Calculated properties

Within r²SCAN, Ni3SnO6 in No. 146 is found to have a largest spin moment on one atom of 1.540 μB. LiMnGe2O6 in No. 21 was studied in r²SCAN, where its largest spin moment on one atom equals 3.640 μB. Within PBE+U, Gd2Cr3Mn9As7 in No. 174 is found to have a largest spin moment on one atom of 6.970 μB. Within HSE, a nanosheet of CoNiO4 (uniaxial ε = +2% along the shortest lattice translation) is found to have a largest spin moment on one atom of 1.029 μB. Experiment gives PVO4 (Cmcm) an ordered moment of 0.8 μB (for V, at 2 K, by neutron diffraction, on a powder). orthorhombic PVO4 in No. 63 (uniaxially strained by -3.6% along [100], zero transverse strain) was studied in PW91 (remark: not the ground state), where its largest spin moment on one atom equals 1.897 μB. Within GGA-PBE, Rb7CrAs4 in No. 31 is found to have a largest spin moment on one atom of 1.490 μB. Measurements on unstrained MnO2 (rutile, P42/mnm) find an ordered moment of 2.34 μB (for Mn, neutron scattering). Within PBE+U, ramsdellite manganese dioxide in No. 62 (+3% equibiaxial strain in (001), other strain components zero) is found to have a largest spin moment on one atom of 2.983 μB. In2MnO5 in No. 36 was studied in r²SCAN, where its largest spin moment on one atom equals 2.960 μB.